C12H14N6Ni (P-1): theory against experiment

Volume
- calculated, r2SCAN+rVV10: 9.72 Å³/atom
- lab: 10.25 Å³/atom (293 K, diffraction)